DFT results

formula	symmetry	system	functional	remark	result	observed
Cu<sub>2</sub>MgSnTe<sub>4</sub>	I-4	-	PET-MAD-S 1.6 (machine-learned potential)	-	G<sub>VRH</sub> 16.84 GPa; VRH Young's modulus 44.95 GPa; elastic stiffness constant C<sub>11</sub> 58.43 GPa; elastic stiffness constant C<sub>12</sub> 38.77 GPa; elastic stiffness constant C<sub>13</sub> 39.14 GPa; elastic stiffness constant C<sub>33</sub> 57.61 GPa	-
F<sub>2</sub>OSn<sub>2</sub>	C2/m	+1% biaxial strain in the (001) plane, other dimensions held	rev-vdW-DF2	-	strain energy 0.005 meV per atom; mean biaxial stress (tension positive) 0.470 GPa	-
ordered WSe<sub>1.5</sub>Te<sub>0.5</sub>	P3m1	-	r2SCAN	doubtful: it includes the strain energy of another functional's geometry	heat of formation -0.43 eV/atom	-
Mg4SnN4	P-43m	-	PBE	-	G<sub>VRH</sub> 56.65 GPa; VRH Young's modulus 142.8 GPa; elastic stiffness constant C<sub>11</sub> 206.1 GPa; elastic stiffness constant C<sub>12</sub> 46.05 GPa; elastic stiffness constant C<sub>44</sub> 44.83 GPa	-
BaO<sub>6</sub>SrTiZr	Pmm2	-2.4% uniaxial strain along [001]	rigid-ion Morse (force field)	doubtful	strain energy 6.615 meV per atom; uniaxial stress (tension positive) -6.588 GPa	-
rock-salt LaS	Fm-3m	-	PBE	-	V/N 25.5 Å3/atom	volume = 25.08 Å³/atom (diffraction)
ordered RuP<sub>0.5</sub>As<sub>0.5</sub>	Pmc2<sub>1</sub>	+2.25% shear strain between [010] and [001]	PBE	-	avg. NN distance r<sub>NN</sub> 2.327 Å; shortest Ru–X distance (X in the first shell) 2.252 Å; maximum distance from Ru to its first-shell neighbors 2.613 Å	-
B6N5P	R32	at 4 GPa	GFN1-xTB (tight binding)	-	V/N 9.1 Å3/atom	-